Q: What does r2SCAN meta-GGA give for NaPb2IO6 (space group Pa-3)?
A: The rigidity modulus is 31 GPa and the elastic modulus is 78 GPa.

Task: estimate the r²SCAN+rVV10 with the gap of HSE06, with independent particles result for LiSiB6 (space group Imma).
Answer: max. principal optical refractive index extrapolated to zero photon energy 2.82 and single-oscillator energy E_0 6.3 eV

Task: estimate the r2SCAN meta-GGA result for Ta4Ba3KO12 (211) (space group Im-3m).
Answer: γ_surf 1.42 J/m2

Task: estimate the r²SCAN+rVV10 result for the (103) surface of PbSn2S5 (space group Pnma).
Answer: γ_surf 0.37 J/m2

Task: estimate the r2SCAN meta-GGA result for Ca6FeN5 (space group C2).
Answer: r2SCAN BTE mean free path Λ_50 at 50% thermal conductivity accumulation at 300 K 13.5 nm and r2SCAN BTE 4ph share of heat-carrying phonon scattering at T = 300 K 7.1 %

Q: What does GGA-PBEsol give for Na2BaCaTa4O12 (space group Immm)?
A: The mean atomic volume is 12.4 Å³ per atom.

Q: What does r²SCAN+rVV10 give for Ca3MgTe4 (space group Pm-3m)?
A: The theoretical band-gap energy is 0.88 eV.

Q: What does r²SCAN+U give for LiCuO2 (space group C2/m) (temperature: 300)?
A: The largest eigenvalue of κ_lat (r2SCAN+U, phonon BTE, T = 300 K) is 33.30 W m⁻¹ K⁻¹, the average lattice thermal conductivity of the isotopically pure crystal at 300 K (BTE, r2SCAN+U) is 15.74 W m⁻¹ K⁻¹, the relative weight of four-phonon processes in the scattering of heat-conducting phonons at 300 K (r2SCAN+U Boltzmann transport) is 15.1 %, the thermal-conductivity-weighted median phonon mean free path Λ_50 at 300 K (Boltzmann transport, r2SCAN with Hubbard U) is 15.8 nm, the κ_ph,a (300 K, r2SCAN+U BTE) is 6.11 W m⁻¹ K⁻¹ and the b-axis κ_L at 300 K from the phonon BTE with r2SCAN+U is 33.30 W m⁻¹ K⁻¹.

Q: What does HSEsol give for CdHgSeS (space group R3m)?
A: The theoretical minimum direct energy gap is 0.60 eV, the theoretical E_g (with SOC) is 0.49 eV, the volumetric mass density is 6.66 g/cm³ and the energy relative to competing phases is 23 meV atom⁻¹.

Task: estimate the r2SCAN meta-GGA result for InMg2B2 (space group P6_3/mmc).
Answer: formation enthalpy -0.14 eV atom⁻¹

Q: What does Boltzmann equation in PET-MAD, on a structure that the potential relaxed and DFT didn't give for SnCdAgLiTe2Se2 (space group C2) (temperature: 300)?
A: The MLIP-BTE ⟨κ_lat⟩ at 300 K is 1.34 W m⁻¹ K⁻¹, the κ_L along the highest-κ_L direction (BTE, MLIP, 300 K) is 1.48 W m⁻¹ K⁻¹, the lowest principal lattice thermal conductivity (LTC) at 300 K from a phonon BTE calculation with a machine learning potential (MLP) is 1.21 W m⁻¹ K⁻¹, the anisotropy factor κ_lat(max)/κ_lat(min) at T = 300 K from the BTE with MLIP force constants is 1.22, the Tr(κ_L)/3 of the isotope-pure crystal at 300 K from the phonon Boltzmann equation with an ML interatomic potential is 1.35 W m⁻¹ K⁻¹ and the average phonon linewidth-to-frequency ratio at 300 K from the Boltzmann transport equation with a machine-learned interatomic potential is 3.96 %.

Task: estimate the r2SCAN meta-GGA result for GaHf2C (space group P6_3/mmc).
Answer: mean atomic volume 16.2 Å³ per atom

Task: estimate the GGA-PBEsol result for InCu3S4 (space group I-42m).
Answer: resistivity of a square wire of width 8 nm at 300 K 38.0 micro-ohm cm

Q: What does r2SCAN meta-GGA give for LiBe2AlS4 (space group Pc)?
A: The net magnetization is 0.00 μB/atom.

Task: estimate the r²SCAN+rVV10 result for Sn2K2O3 (space group R32).
Answer: mean atomic volume 20.7 Å³ per atom
Measurements on Sn2K2O3 (R-3m) find a volume of 21.28 Å³/atom (diffraction).

Task: estimate the r2SCAN meta-GGA result for the (104) surface of SrPd2Al2 (space group P4/nmm).
Answer: γ_surf 1.07 J/m2

Task: estimate the r2SCAN meta-GGA result for RbY2BiAl2Ti2O12 (space group Cm).
Answer: ion-clamped dielectric constant (r²SCAN) 5.03

Q: What does r2SCAN meta-GGA give for Li3MgHf8Zr4N16 (space group P4/mmm)?
A: The volumetric mass density is 9.48 g/cm³, the energy relative to competing phases is 28 meV atom⁻¹, the cohesive energy (E_coh) is 6.69 eV atom⁻¹ and the DOS at E_F is 0.16 per eV per atom.

Task: estimate the r2SCAN meta-GGA result for ZnBaBr4 (001) (space group Pnna).
Answer: γ_surf 0.14 J/m2

Task: estimate the r2SCAN meta-GGA result for HfYONS (space group P3m1).
Answer: volumetric mass density 7.19 g/cm³ and cohesive energy (E_coh) 6.89 eV atom⁻¹

Q: What does r2SCAN meta-GGA give for cinnabar mercury telluride?
A: The rigidity modulus is 10 GPa and the elastic modulus is 23 GPa.
Experiment gives HgTe (F-43m) a shear modulus of 14.7 GPa and a Young's modulus of 39.4 GPa (290 K, Hill average from single-crystal stiffnesses).

Q: What does HSE06 hybrid DFT give for Ge2As2S7 (space group P2_1/c)?
A: The theoretical minimum direct energy gap is 3.15 eV.

Task: estimate the HSE06 hybrid DFT result for tin tungstate (space group I4_1/a).
Answer: theoretical band-gap energy 3.22 eV
As measured, SnWO4 (β, P213) has an optical gap of 2.91 eV (powder, microcubes).

Q: What does r²SCAN+D4 give for the (0001) surface of Y2C electride (space group R-3m)?
A: The electron work function is 3.55 eV.
Experimentally, Y2C (R-3m) has a work function of 2.9 eV (polycrystal, photoelectron spectroscopy).